Relaxed structures from a DFT study of interstitial Cu in Bi2Se3 (R-3m)

They can include metastable forms and reference structures, such as a clean host or a free molecule. Learned potentials proposed many of the starting structures, and made any amorphous part.

A periodic cell (Bi20CuSe30, charge +1), relaxed in r2SCAN+rVV10:
51
Lattice="-10.3616 3.5894 0 -4.1447 -4.7858 -9.76 -6.217 -5.9823 9.76" pbc="T T T"
Bi -12.424 -2.442 -7.948
Bi -8.291 -2.395 -7.874
Se -14.474 -3.57 -6.339
Se -10.359 -3.579 -6.337
Se -6.207 -3.57 -6.332
Se -12.433 0.027 -6.319
Se -16.595 -4.802 -3.543
Se -12.444 -4.788 -3.536
Se -8.293 -4.801 -3.543
Se -14.52 -1.213 -3.522
Se -10.356 -1.204 -3.52
Se -6.222 -1.221 -3.517
Bi -18.659 -5.972 -1.971
Bi -14.521 -5.973 -2.014
Bi -10.371 -5.975 -1.978
Bi -6.244 -5.99 -1.999
Bi -12.439 -2.386 -1.998
Bi -8.294 -2.411 -1.995
Bi -4.206 -2.426 -1.927
Bi -10.279 1.166 -1.934
Se -16.574 -7.177 -0.054
Se -8.299 -7.177 -0.062
Se -10.362 -3.582 -0.051
Se -12.434 -7.162 -0.049
Se -14.493 -3.591 -0.033
Se -6.223 -3.606 -0.045
Se -12.449 -0.016 -0.014
Se -8.264 -0.001 -0.031
Se -4.14 -0.004 -0.042
Bi -10.387 -8.383 1.837
Bi -16.569 -4.798 1.836
Bi -12.484 -4.74 1.808
Bi -8.302 -4.741 1.849
Bi -14.453 -1.158 1.828
Bi -10.348 -1.199 1.903
Bi -6.179 -1.2 1.909
Bi -2.051 -1.187 1.89
Se -14.503 -5.953 3.399
Se -10.344 -5.963 3.45
Se -12.434 -2.379 3.413
Se -8.271 -2.389 3.437
Se -4.113 -2.385 3.441
Se -6.24 -5.982 3.453
Cu -8.307 -7.159 4.006
Se -14.509 -3.618 6.25
Se -10.36 -3.595 6.221
Se -6.225 -3.596 6.238
Se -8.28 -7.197 6.378
Bi -12.408 -4.791 7.779
Bi -8.291 -4.715 7.823
Se -6.214 -5.978 9.72

A periodic cell (Bi20CuSe30, charge +3), relaxed in r2SCAN+rVV10 with forces of up to 0.10 eV/Å left:
51
Lattice="-10.3616 3.5894 0 -4.1447 -4.7858 -9.76 -6.217 -5.9823 9.76" pbc="T T T"
Bi -12.446 -2.453 -7.903
Bi -8.321 -2.394 -7.837
Se -14.514 -3.561 -6.278
Se -10.39 -3.568 -6.279
Se -6.234 -3.555 -6.281
Se -12.454 0.043 -6.276
Se -16.601 -4.805 -3.53
Se -12.433 -4.794 -3.514
Se -8.252 -4.82 -3.518
Se -14.482 -1.233 -3.5
Se -10.326 -1.223 -3.503
Se -6.191 -1.225 -3.506
Bi -18.66 -5.976 -1.951
Bi -14.52 -5.98 -2.005
Bi -10.358 -5.985 -1.955
Bi -6.227 -6.01 -1.971
Bi -12.42 -2.398 -1.956
Bi -8.276 -2.44 -1.97
Bi -4.21 -2.451 -1.888
Bi -10.234 1.144 -1.913
Se -16.605 -7.179 -0.028
Se -12.443 -7.159 -0.017
Se -8.283 -7.167 -0.017
Se -14.447 -3.609 0.046
Se -10.329 -3.58 0.009
Se -6.196 -3.602 0.005
Se -12.471 -0.037 0.043
Se -8.273 0.007 0.016
Se -4.17 -0.014 -0.02
Se -0.026 -0.002 -0.017
Bi -10.418 -8.396 1.863
Bi -16.572 -4.817 1.879
Bi -12.505 -4.741 1.893
Bi -8.309 -4.737 1.899
Bi -2.075 -1.169 1.945
Bi -14.436 -1.135 1.885
Bi -10.364 -1.201 1.973
Bi -6.189 -1.189 1.961
Se -14.515 -5.968 3.471
Se -10.31 -5.991 3.511
Se -6.253 -6.001 3.508
Se -12.451 -2.382 3.496
Se -8.286 -2.381 3.508
Se -4.141 -2.371 3.506
Cu -8.283 -7.171 4.128
Se -10.359 -3.594 6.218
Se -6.233 -3.591 6.246
Se -14.508 -3.62 6.252
Se -8.257 -7.2 6.451
Bi -12.382 -4.796 7.796
Bi -8.288 -4.683 7.852

A periodic cell (Bi20CuSe30, charge +3, atomic moments summing to 1.4 μB), relaxed in r2SCAN+rVV10 with forces of up to 0.11 eV/Å left:
51
Lattice="-10.3616 3.5894 0 -4.1447 -4.7858 -9.76 -6.217 -5.9823 9.76" pbc="T T T"
Bi -12.469 -2.418 -7.839
Bi -8.327 -2.349 -7.823
Se -10.385 -3.555 -6.266
Se -6.11 -3.484 -6.3
Se -12.582 0.108 -6.296
Se -14.487 -3.599 -6.243
Cu -4.143 -2.392 -4.888
Se -16.598 -4.76 -3.54
Se -12.448 -4.763 -3.517
Se -8.304 -4.761 -3.514
Se -6.058 -1.308 -3.474
Se -10.338 -1.242 -3.494
Se -14.476 -1.085 -3.472
Bi -18.663 -5.977 -1.998
Bi -14.535 -5.952 -1.989
Bi -10.388 -5.973 -1.98
Bi -6.248 -5.949 -1.99
Bi -12.388 -2.392 -1.947
Bi -8.28 -2.431 -1.909
Bi -10.315 1.151 -1.944
Bi -4.106 -2.397 -1.662
Se -12.499 -7.181 -0.08
Se -8.248 -7.157 -0.063
Se -10.325 -3.584 -0.055
Se -10.37 3.55 -0.053
Se -16.58 -7.219 -0.025
Se -14.535 -3.597 0.046
Se -8.279 0.036 0.017
Se -4.13 0.038 0.045
Se -6.25 -3.612 0.055
Se -12.362 0.002 0.074
Bi -10.389 -8.37 1.653
Bi -12.475 -4.79 1.939
Bi -16.58 -4.748 1.902
Bi -8.248 -4.817 1.982
Bi -14.475 -1.208 1.974
Bi -10.325 -1.23 1.98
Bi -6.199 -1.203 1.988
Bi -2.027 -1.213 1.965
Se -10.385 -6.09 3.462
Se -6.197 -6.009 3.511
Se -14.524 -5.94 3.489
Se -12.413 -2.418 3.509
Se -8.264 -2.418 3.534
Se -4.116 -2.366 3.522
Se -10.375 -3.582 6.238
Se -6.238 -3.617 6.231
Se -8.377 -7.28 6.3
Se -14.477 -3.626 6.258
Bi -12.393 -4.766 7.828
Bi -8.326 -4.77 7.79

A periodic cell (Bi20CuSe30, charge +2, atomic moments summing to 0.7 μB), relaxed in r2SCAN+rVV10 with forces of up to 0.19 eV/Å left:
51
Lattice="-10.3616 3.5894 0 -4.1447 -4.7858 -9.76 -6.217 -5.9823 9.76" pbc="T T T"
Bi -12.435 -2.447 -7.941
Bi -8.302 -2.396 -7.872
Se -14.491 -3.565 -6.333
Se -10.371 -3.571 -6.332
Se -6.213 -3.559 -6.33
Se -12.44 0.04 -6.322
Se -16.599 -4.809 -3.55
Se -12.439 -4.797 -3.54
Se -8.273 -4.814 -3.549
Se -14.507 -1.226 -3.529
Se -10.341 -1.21 -3.526
Se -6.214 -1.218 -3.529
Bi -18.661 -5.971 -1.975
Bi -14.522 -5.977 -2.025
Bi -10.362 -5.98 -1.988
Bi -6.236 -6.002 -2.007
Bi -12.43 -2.394 -2.003
Bi -8.285 -2.427 -2.007
Bi -4.213 -2.436 -1.939
Bi -10.252 1.159 -1.942
Se -16.583 -7.179 -0.055
Se -8.289 -7.165 -0.057
Se -4.149 -0.011 -0.05
Se -12.437 -7.159 -0.049
Se -14.472 -3.596 -0.015
Se -10.35 -3.576 -0.043
Se -6.211 -3.598 -0.043
Se -12.466 -0.024 -0.014
Se -8.27 0.003 -0.03
Bi -10.401 -8.389 1.828
Bi -16.57 -4.808 1.834
Bi -12.495 -4.736 1.826
Bi -14.447 -1.139 1.838
Bi -8.308 -4.739 1.851
Bi -10.358 -1.193 1.915
Bi -6.181 -1.19 1.914
Bi -2.061 -1.173 1.898
Se -14.508 -5.954 3.405
Se -12.449 -2.373 3.423
Se -8.281 -2.376 3.441
Se -4.127 -2.372 3.448
Se -10.332 -5.976 3.458
Se -6.258 -5.987 3.451
Cu -8.304 -7.162 4.037
Se -14.501 -3.616 6.238
Se -10.354 -3.597 6.206
Se -6.224 -3.595 6.226
Se -8.266 -7.194 6.391
Bi -12.393 -4.789 7.771
Bi -8.286 -4.694 7.819
Se -6.224 -5.986 9.715

A periodic cell (Bi20CuSe30, charge +2, atomic moments summing to 0.7 μB), relaxed in r2SCAN+rVV10 with forces of up to 0.13 eV/Å left:
51
Lattice="-10.3616 3.5894 0 -4.1447 -4.7858 -9.76 -6.217 -5.9823 9.76" pbc="T T T"
Bi -12.405 -2.362 -7.786
Bi -8.269 -2.375 -7.811
Se -14.499 -3.56 -6.269
Se -6.206 -3.56 -6.248
Se -10.373 -3.545 -6.236
Se -12.407 0.038 -6.24
Se -12.424 -4.781 -3.471
Se -8.259 -4.772 -3.477
Se -16.641 -4.723 -3.487
Se -14.503 -1.175 -3.477
Se -10.357 -1.182 -3.521
Se -6.211 -1.184 -3.508
Bi -8.31 -2.354 -1.977
Bi -4.107 -2.336 -1.966
Bi -10.345 1.2 -1.959
Bi -18.644 -5.957 -1.883
Bi -14.457 -5.928 -1.859
Bi -10.33 -5.95 -1.928
Bi -12.425 -2.367 -1.933
Bi -6.185 -5.84 -1.832
Se -10.396 -10.735 -0.021
Se -16.567 -7.165 0.008
Se -12.426 -7.165 0.011
Se -8.27 -7.15 0.022
Se -14.479 -3.562 0.005
Se -10.342 -3.558 -0.004
Se -6.228 -3.567 -0.022
Se -12.422 0.043 -0.021
Se -8.28 0.046 -0.016
Se -4.147 0.011 0.005
Bi -10.294 -1.132 1.845
Bi -12.407 -4.868 1.896
Bi -16.555 -4.756 1.939
Bi -14.599 -1.095 1.878
Bi -10.326 -8.368 1.995
Bi -8.307 -4.76 1.951
Bi -2.077 -1.181 1.957
Bi -6.216 -1.122 1.968
Se -12.454 -2.353 3.289
Se -14.475 -5.959 3.493
Se -10.35 -5.96 3.522
Se -6.207 -5.929 3.483
Se -4.174 -2.352 3.505
Se -8.294 -2.341 3.487
Cu -11.812 -2.026 5.489
Se -10.36 -3.66 6.236
Se -8.253 -7.139 6.261
Se -14.469 -3.56 6.264
Se -6.202 -3.591 6.304
Bi -12.427 -4.794 7.834
Bi -8.177 -4.811 7.913

A periodic cell (Bi20CuSe30, charge +3), relaxed in r2SCAN+rVV10:
51
Lattice="-10.3616 3.5894 0 -4.1447 -4.7858 -9.76 -6.217 -5.9823 9.76" pbc="T T T"
Bi -12.456 -2.501 -7.891
Bi -8.417 -2.496 -7.717
Se -12.535 0.058 -6.458
Se -10.431 -3.685 -6.221
Se -14.491 -3.565 -6.222
Se -6.217 -3.584 -6.245
Cu -12.196 -0.525 -4.221
Se -9.97 -0.977 -3.905
Se -16.63 -4.825 -3.488
Se -14.351 -1.145 -3.472
Se -12.475 -4.817 -3.446
Se -8.31 -4.831 -3.433
Se -6.167 -1.276 -3.408
Bi -14.584 -6.029 -1.952
Bi -6.341 -6.094 -1.874
Bi -18.677 -5.99 -1.902
Bi -10.45 -6.021 -1.913
Bi -8.103 -2.469 -1.88
Bi -10.301 1.289 -1.907
Bi -12.558 -2.487 -1.809
Bi -4.054 -2.38 -1.819
Se -16.584 -7.199 0.031
Se -12.517 -7.153 0.039
Se -8.161 -7.163 0.014
Se -14.449 -3.558 -0.039
Se -6.288 -3.607 -0.041
Se -8.307 -0.044 0.037
Se -10.382 3.53 -0.015
Se -12.41 -0.032 0.055
Se -4.15 0.033 0.073
Se -10.491 -3.697 0.205
Bi -10.585 -8.318 1.86
Bi -16.596 -4.802 2.029
Bi -8.25 -4.807 2.037
Bi -12.341 -4.72 1.963
Bi -6.224 -1.264 1.99
Bi -14.441 -1.197 2.005
Bi -10.323 -1.174 2.018
Bi -2.076 -1.241 1.968
Se -10.388 -6.008 3.51
Se -6.193 -6.001 3.549
Se -4.131 -2.403 3.543
Se -12.426 -2.367 3.552
Se -8.277 -2.411 3.567
Se -14.896 -6.181 3.93
Se -8.288 -7.187 6.302
Se -14.486 -3.554 6.312
Se -10.402 -3.635 6.281
Se -6.252 -3.604 6.303
Bi -12.428 -4.777 7.898
Bi -8.32 -4.761 7.857

A periodic cell (Bi20CuSe30, charge +2, atomic moments summing to 0.7 μB), relaxed in r2SCAN+rVV10:
51
Lattice="-10.3616 3.5894 0 -4.1447 -4.7858 -9.76 -6.217 -5.9823 9.76" pbc="T T T"
Bi -12.416 -2.413 -7.873
Bi -8.369 -2.368 -7.887
Se -14.439 -3.632 -6.279
Se -10.353 -3.58 -6.293
Se -12.447 -0.017 -6.27
Se -6.179 -3.467 -6.219
Cu -4.734 -5.122 -5.502
Se -16.561 -4.811 -3.488
Se -12.386 -4.818 -3.5
Se -8.258 -4.821 -3.492
Se -10.349 -1.239 -3.484
Se -6.2 -1.208 -3.523
Se -14.456 -1.221 -3.3
Bi -10.329 -6.055 -1.971
Bi -18.647 -6.009 -1.961
Bi -8.244 -2.408 -1.954
Bi -14.482 -5.995 -1.949
Bi -6.255 -6.037 -1.86
Bi -12.317 -2.494 -1.891
Bi -4.148 -2.303 -1.892
Bi -10.36 1.178 -1.938
Se -20.705 -7.181 -0.003
Se -16.521 -7.206 0.024
Se -12.409 -7.174 -0.007
Se -8.27 -7.207 0.004
Se -14.496 -3.621 0.017
Se -10.325 -3.595 0.02
Se -6.202 -3.603 -0.004
Se -12.434 0 0.012
Se -8.279 -0.019 -0.015
Se -4.127 -0.003 -0.006
Bi -10.367 -1.338 1.841
Bi -2.106 -1.268 1.848
Bi -10.339 -8.355 1.921
Bi -16.563 -4.785 1.944
Bi -14.499 -1.227 1.941
Bi -6.229 -1.219 1.928
Bi -12.442 -4.832 1.958
Bi -8.237 -4.819 1.972
Se -14.517 -6.006 3.498
Se -10.333 -5.975 3.5
Se -6.198 -5.996 3.523
Se -12.412 -2.407 3.48
Se -8.292 -2.402 3.48
Se -4.129 -2.397 3.469
Se -14.505 -3.617 6.246
Se -6.176 -3.63 6.242
Se -8.289 -7.192 6.272
Se -10.344 -3.61 6.255
Bi -12.442 -4.787 7.774
Bi -8.278 -4.798 7.815

A periodic cell (Bi20CuSe30, charge +1), relaxed in r2SCAN+rVV10 with forces of up to 0.15 eV/Å left:
51
Lattice="-10.3616 3.5894 0 -4.1447 -4.7858 -9.76 -6.217 -5.9823 9.76" pbc="T T T"
Se -4.147 -4.768 -9.723
Bi -12.424 -2.465 -7.819
Bi -8.317 -2.377 -7.77
Se -12.465 0.027 -6.395
Se -14.503 -3.57 -6.226
Se -10.366 -3.588 -6.216
Se -6.221 -3.546 -6.238
Cu -11.749 0.369 -4.19
Se -16.601 -4.773 -3.475
Se -10.358 -1.328 -3.482
Se -12.46 -4.777 -3.45
Se -8.279 -4.747 -3.44
Se -14.489 -1.174 -3.444
Se -6.222 -1.201 -3.408
Bi -18.669 -5.952 -1.891
Bi -6.225 -5.974 -1.908
Bi -14.553 -5.943 -1.925
Bi -10.353 -5.93 -1.914
Bi -12.44 -2.4 -1.874
Bi -8.206 -2.408 -1.786
Bi -4.157 -2.372 -1.844
Bi -10.352 1.241 -1.841
Se -16.595 -7.161 0.041
Se -12.459 -7.158 0.027
Se -8.296 -7.15 0.023
Se -14.516 -3.557 0.038
Se -6.239 -3.58 0.032
Se -10.368 -3.579 0.057
Se -12.434 0.015 0.053
Se -8.29 0.004 0.065
Se -4.153 0.024 0.052
Bi -10.45 -8.295 1.921
Bi -16.536 -4.734 1.9
Bi -8.302 -4.78 1.994
Bi -12.447 -4.735 2.003
Bi -14.487 -1.178 2.017
Bi -10.354 -1.185 1.986
Bi -6.202 -1.194 2.005
Bi -2.072 -1.181 1.983
Se -6.215 -5.963 3.533
Se -14.522 -5.941 3.529
Se -10.393 -5.949 3.539
Se -8.289 -2.376 3.544
Se -12.441 -2.371 3.567
Se -4.135 -2.365 3.558
Se -8.361 -7.114 6.319
Se -14.528 -3.581 6.326
Se -10.368 -3.571 6.328
Se -6.244 -3.567 6.329
Bi -12.433 -4.754 7.872
Bi -8.29 -4.648 7.97

A periodic cell (Bi38CuSe57, charge +2, atomic moments summing to 0.7 μB), relaxed in r2SCAN+rVV10:
96
Lattice="-4.1447 9.5717 -9.76 -14.5063 3.5894 0 -4.1447 11.9646 9.76" pbc="T T T"
Se -18.647 13.161 -9.72
Bi -6.212 8.372 -7.806
Bi -12.456 11.945 -7.814
Bi -8.284 11.946 -7.796
Bi -16.584 11.963 -7.805
Se -4.142 7.177 -6.262
Se -14.503 10.756 -6.261
Se -10.361 10.774 -6.256
Se -6.207 10.765 -6.263
Se -12.431 14.347 -6.291
Se -8.301 14.35 -6.287
Se -16.576 14.356 -6.27
Se -10.377 5.971 -3.458
Se -6.226 5.986 -3.47
Se -16.577 9.578 -3.467
Se -12.437 9.579 -3.471
Se -8.3 9.575 -3.471
Se -4.142 9.573 -3.473
Se -14.504 13.174 -3.473
Se -10.366 13.179 -3.458
Se -6.213 13.162 -3.474
Se -16.566 16.754 -3.466
Se -12.438 16.761 -3.453
Se -8.271 16.759 -3.445
Bi -12.43 4.79 -1.889
Bi -8.292 4.786 -1.93
Bi -4.144 4.808 -1.942
Bi -14.486 8.401 -1.909
Bi -10.365 8.372 -1.931
Bi -6.219 8.392 -1.935
Bi -16.573 11.961 -1.929
Bi -12.432 11.969 -1.934
Bi -8.285 11.966 -1.932
Bi -18.66 15.543 -1.931
Bi -14.518 15.547 -1.946
Bi -6.197 15.547 -1.93
Bi -10.346 15.571 -1.921
Bi -12.485 19.109 -1.854
Bi -16.59 19.162 -1.93
Bi -8.175 19.097 -1.815
Se -10.362 3.586 0.014
Se -6.216 3.619 0.037
Se -2.076 3.605 0.018
Se -12.436 7.18 0.011
Se -8.294 7.18 0
Se -4.142 7.185 0.008
Se -14.511 10.774 0.012
Se -10.369 10.766 -0.001
Se -6.213 10.776 -0.017
Se -12.409 14.346 0.041
Se -16.577 14.36 0.013
Se -8.284 14.364 0.009
Se -18.643 17.947 0.014
Se -10.375 17.938 0.031
Se -20.703 21.525 0.028
Se -16.573 21.536 0.019
Se -12.447 21.526 0.034
Se -14.544 17.924 0.051
Bi -8.353 9.534 1.831
Bi -4.128 9.536 1.844
Bi -6.234 5.891 1.874
Bi -10.38 5.967 1.93
Bi -12.464 9.561 1.927
Bi -14.528 13.152 1.943
Bi -10.446 13.186 1.863
Bi -6.232 13.212 1.85
Bi -16.532 16.769 1.914
Bi -14.506 5.979 1.95
Bi -16.584 9.571 1.954
Bi -12.424 16.765 1.98
Bi -8.298 16.757 1.952
Bi -18.635 20.332 1.964
Bi -14.496 20.365 1.974
Se -14.507 8.38 3.493
Se -10.361 8.378 3.451
Se -6.229 8.41 3.459
Se -8.26 11.939 3.458
Se -16.601 11.961 3.471
Se -12.441 11.973 3.465
Se -18.712 15.516 3.5
Se -10.368 15.538 3.479
Se -6.218 15.544 3.47
Se -14.525 15.559 3.49
Se -16.571 19.119 3.496
Se -12.43 19.153 3.512
Cu -6.252 10.754 4.147
Se -14.489 10.775 6.294
Se -10.348 10.777 6.311
Se -16.574 14.346 6.327
Se -12.419 14.356 6.309
Se -8.277 14.367 6.322
Se -18.663 17.956 6.324
Se -6.194 10.775 6.491
Bi -14.472 13.175 7.861
Bi -10.34 13.16 7.859
Bi -6.198 13.28 7.941

A periodic cell (Bi38CuSe57, charge +1), relaxed in r2SCAN+rVV10:
96
Lattice="-4.1447 9.5717 -9.76 -14.5063 3.5894 0 -4.1447 11.9646 9.76" pbc="T T T"
Se -18.643 13.165 -9.733
Bi -6.213 8.374 -7.806
Bi -16.577 11.965 -7.803
Bi -12.445 11.952 -7.809
Bi -8.283 11.957 -7.795
Se -16.576 14.359 -6.252
Se -12.429 14.356 -6.276
Se -8.305 14.363 -6.268
Se -4.144 7.179 -6.248
Se -14.505 10.765 -6.244
Se -10.361 10.774 -6.243
Se -6.21 10.768 -6.248
Se -10.364 5.978 -3.487
Se -6.218 5.982 -3.493
Se -16.574 9.575 -3.489
Se -12.433 9.575 -3.492
Se -8.292 9.574 -3.494
Se -4.142 9.574 -3.493
Se -14.505 13.164 -3.497
Se -10.366 13.173 -3.489
Se -6.215 13.164 -3.497
Se -16.572 16.758 -3.491
Se -12.441 16.763 -3.477
Se -8.279 16.762 -3.477
Bi -14.52 15.555 -1.956
Bi -12.431 4.788 -1.913
Bi -8.293 4.784 -1.941
Bi -4.144 4.798 -1.946
Bi -14.495 8.39 -1.918
Bi -10.366 8.374 -1.941
Bi -6.218 8.386 -1.943
Bi -16.576 11.962 -1.937
Bi -12.437 11.968 -1.943
Bi -8.29 11.968 -1.943
Bi -18.658 15.552 -1.937
Bi -10.356 15.569 -1.938
Bi -6.206 15.552 -1.942
Bi -12.478 19.119 -1.859
Bi -16.591 19.16 -1.933
Bi -8.208 19.11 -1.847
Se -10.358 3.586 0.011
Se -6.214 3.602 0.027
Se -2.072 3.611 0.021
Se -12.434 7.183 0.008
Se -8.292 7.182 0.002
Se -4.143 7.184 0.004
Se -14.511 10.779 0.007
Se -10.367 10.77 -0.001
Se -6.219 10.773 -0.014
Se -16.582 14.362 0.004
Se -12.428 14.359 0.022
Se -8.289 14.365 0.001
Se -18.652 17.948 0.011
Se -14.534 17.933 0.035
Se -10.366 17.945 0.021
Se -20.703 21.526 0.02
Se -16.57 21.531 0.015
Se -12.439 21.537 0.024
Bi -6.225 5.92 1.872
Bi -10.37 5.976 1.94
Bi -12.454 9.572 1.94
Bi -8.335 9.553 1.874
Bi -4.128 9.553 1.875
Bi -14.519 13.163 1.948
Bi -10.428 13.192 1.861
Bi -6.23 13.198 1.88
Bi -16.549 16.766 1.898
Bi -14.503 5.983 1.955
Bi -16.58 9.581 1.96
Bi -12.429 16.762 1.969
Bi -8.294 16.755 1.955
Bi -18.635 20.335 1.966
Bi -14.501 20.357 1.964
Se -14.509 8.383 3.511
Se -10.366 8.38 3.482
Se -6.223 8.394 3.494
Se -16.593 11.973 3.497
Se -12.436 11.979 3.483
Se -8.293 11.965 3.495
Se -18.679 15.54 3.507
Se -10.366 15.542 3.492
Se -6.218 15.548 3.495
Se -14.518 15.562 3.498
Se -16.572 19.13 3.504
Se -12.43 19.151 3.517
Cu -6.256 10.775 4.076
Se -14.5 10.776 6.269
Se -10.357 10.768 6.289
Se -16.572 14.351 6.295
Se -12.422 14.357 6.278
Se -8.279 14.361 6.291
Se -18.654 17.953 6.293
Se -6.214 10.771 6.449
Bi -14.486 13.168 7.844
Bi -10.351 13.153 7.838
Bi -6.204 13.248 7.911

A periodic cell (Bi38CuSe57, charge +3), relaxed in r2SCAN+rVV10 with forces of up to 0.12 eV/Å left:
96
Lattice="-4.1447 9.5717 -9.76 -14.5063 3.5894 0 -4.1447 11.9646 9.76" pbc="T T T"
Bi -8.31 11.941 -7.815
Bi -16.562 11.965 -7.797
Bi -12.422 11.962 -7.8
Se -8.297 14.348 -6.273
Se -4.133 7.217 -6.232
Se -6.237 10.742 -6.248
Se -14.497 10.783 -6.24
Se -10.369 10.761 -6.239
Se -16.587 14.346 -6.245
Se -12.439 14.357 -6.245
Se -10.356 6.013 -3.469
Se -6.212 6.02 -3.493
Se -12.451 9.545 -3.498
Se -16.587 9.577 -3.492
Se -8.323 9.568 -3.49
Se -4.16 9.595 -3.474
Se -14.534 13.13 -3.513
Se -10.412 13.144 -3.488
Se -12.449 16.728 -3.49
Se -16.599 16.753 -3.469
Se -8.14 16.783 -3.525
Se -6.254 13.169 -3.431
Bi -12.493 11.907 -1.952
Bi -14.546 15.506 -1.973
Bi -12.432 4.816 -1.94
Bi -4.151 4.797 -1.941
Bi -8.256 4.865 -1.904
Bi -14.527 8.378 -1.936
Bi -10.384 8.382 -1.904
Bi -6.225 8.4 -1.936
Bi -8.398 11.914 -1.942
Bi -16.605 11.955 -1.93
Bi -10.528 15.488 -1.872
Bi -6.296 15.509 -1.863
Bi -18.677 15.572 -1.912
Bi -12.356 19.143 -1.926
Bi -8.246 19.178 -1.856
Bi -16.392 19.094 -1.847
Se -12.383 14.397 -0.069
Se -10.353 3.562 -0.03
Se -6.213 3.594 0.014
Se -2.088 3.573 0.006
Se -8.305 7.225 0.048
Se -4.166 7.189 0.006
Se -14.51 10.771 0.014
Se -10.393 10.803 0.035
Se -6.278 10.807 0.029
Se -16.544 14.346 0.043
Se -18.671 17.945 0.042
Se -10.331 17.924 0.005
Se -14.542 17.957 -0.045
Se -20.727 21.513 0.022
Se -16.566 21.534 0.014
Se -12.426 21.527 -0.002
Se -8.286 21.519 -0.012
Se -12.451 7.214 0.054
Se -8.37 14.328 0.093
Bi -16.641 9.463 1.833
Bi -4.334 9.636 1.847
Bi -8.362 9.574 1.938
Bi -10.368 20.331 1.944
Bi -14.536 5.914 1.955
Bi -10.371 5.994 1.985
Bi -6.247 5.986 1.951
Bi -12.549 9.471 1.987
Bi -14.587 13.174 1.968
Bi -10.227 13.212 1.951
Bi -6.162 13.213 2.003
Bi -16.599 16.762 1.956
Bi -12.385 16.751 1.993
Bi -8.225 16.836 1.972
Bi -18.618 20.362 1.972
Bi -14.508 20.355 1.961
Se -16.67 11.992 3.349
Se -14.583 8.294 3.495
Se -10.409 8.345 3.526
Se -6.259 8.397 3.496
Se -8.3 12.009 3.519
Se -18.655 15.556 3.517
Se -14.505 15.561 3.496
Se -10.344 15.573 3.508
Se -6.195 15.596 3.538
Se -16.564 19.148 3.518
Se -12.429 19.135 3.509
Se -12.822 11.795 3.85
Cu -16.292 11.256 5.557
Se -14.022 11.045 5.85
Se -10.295 10.746 6.308
Se -6.176 10.759 6.266
Se -16.54 14.375 6.294
Se -8.286 14.365 6.269
Se -12.386 14.466 6.304
Se -18.646 17.951 6.261
Bi -6.203 13.145 7.797
Bi -10.309 13.185 7.868
Bi -14.391 13.315 7.857

A periodic cell (Bi20CuSe30, charge +1), relaxed in r2SCAN+rVV10 with forces of up to 0.13 eV/Å left:
51
Lattice="-10.3616 3.5894 0 -4.1447 -4.7858 -9.76 -6.217 -5.9823 9.76" pbc="T T T"
Bi -8.267 -2.369 -7.96
Bi -12.536 -2.315 -7.923
Se -10.414 -3.586 -6.481
Se -14.518 -3.559 -6.319
Se -6.249 -3.559 -6.324
Se -12.477 0.022 -6.309
Cu -9.452 -3.08 -4.436
Se -8.29 -4.87 -3.515
Se -16.583 -4.771 -3.529
Se -12.436 -4.785 -3.533
Se -14.506 -1.221 -3.499
Se -10.428 -1.155 -3.505
Se -6.243 -1.219 -3.493
Bi -14.522 -5.989 -1.993
Bi -10.396 -5.987 -1.963
Bi -18.657 -5.943 -1.992
Bi -4.127 -2.385 -1.968
Bi -6.127 -6.024 -1.885
Bi -12.444 -2.403 -1.934
Bi -8.263 -2.378 -1.861
Bi -10.349 1.29 -1.887
Se -16.599 -7.16 -0.063
Se -12.452 -7.159 -0.05
Se -8.303 -7.179 -0.025
Se -14.536 -3.597 -0.044
Se -10.37 -3.597 -0.013
Se -6.222 -3.607 -0.019
Se -12.44 -0.002 -0.019
Se -8.293 0.005 -0.028
Se -4.159 -0.006 -0.05
Bi -10.381 -8.342 1.909
Bi -16.599 -4.79 1.904
Bi -12.422 -4.794 1.939
Bi -8.292 -4.799 1.92
Bi -6.199 -1.294 1.861
Bi -14.481 -1.223 1.942
Bi -10.356 -1.195 1.903
Bi -2.106 -1.196 1.905
Se -14.516 -5.994 3.444
Se -10.381 -5.98 3.487
Se -6.218 -5.986 3.469
Se -12.424 -2.387 3.482
Se -8.279 -2.39 3.455
Se -4.149 -2.407 3.471
Se -8.288 -7.185 6.242
Se -14.531 -3.585 6.247
Se -10.394 -3.595 6.204
Se -6.247 -3.584 6.224
Bi -8.335 -4.766 7.747
Bi -12.452 -4.779 7.788
Se -6.256 -5.97 9.709

A periodic cell (Bi20CuSe30, charge +1), relaxed in r2SCAN+rVV10:
51
Lattice="-10.3616 3.5894 0 -4.1447 -4.7858 -9.76 -6.217 -5.9823 9.76" pbc="T T T"
Bi -12.446 -2.411 -7.842
Bi -8.302 -2.363 -7.813
Se -14.488 -3.6 -6.257
Se -10.366 -3.569 -6.271
Se -6.1 -3.515 -6.276
Se -12.534 0.059 -6.3
Cu -4.147 -2.394 -4.891
Se -16.596 -4.783 -3.511
Se -12.443 -4.772 -3.496
Se -8.292 -4.796 -3.511
Se -6.107 -1.256 -3.468
Se -10.357 -1.232 -3.502
Se -14.493 -1.107 -3.475
Bi -18.659 -5.986 -1.956
Bi -14.53 -5.96 -1.959
Bi -10.375 -5.98 -1.959
Bi -6.23 -5.969 -1.966
Bi -10.341 1.16 -1.955
Bi -12.406 -2.384 -1.935
Bi -8.281 -2.423 -1.934
Bi -4.134 -2.388 -1.726
Se -12.468 -7.178 -0.05
Se -16.566 -7.2 0.012
Se -8.251 -7.154 -0.042
Se -14.524 -3.599 0.027
Se -10.336 -3.583 -0.036
Se -6.248 -3.615 0.035
Se -12.394 0 0.045
Se -8.293 0.019 -0.018
Se -4.128 0.032 0.028
Se -10.369 3.556 -0.036
Bi -10.362 -8.378 1.719
Bi -16.581 -4.754 1.926
Bi -12.456 -4.798 1.927
Bi -6.202 -1.188 1.947
Bi -8.27 -4.803 1.958
Bi -14.486 -1.203 1.954
Bi -10.331 -1.222 1.95
Bi -2.031 -1.209 1.962
Se -10.369 -6.067 3.466
Se -14.505 -5.953 3.491
Se -6.207 -5.973 3.507
Se -12.415 -2.41 3.49
Se -8.263 -2.397 3.502
Se -4.133 -2.372 3.492
Se -10.374 -3.582 6.248
Se -8.387 -7.249 6.278
Se -14.494 -3.609 6.267
Se -6.223 -3.613 6.26
Bi -12.414 -4.771 7.835
Bi -8.325 -4.774 7.793
